(H3O)Cl·H2O (P21/c): theory against experiment

Volume. Calculations give 9.46 Å³/atom with r²SCAN+rVV10. In the lab it is 9.90 Å³/atom (diffraction).

Density. Calculations give 1.59 g/cm³ with r²SCAN+rVV10. Measurements give 1.46 g/cm³ (solid).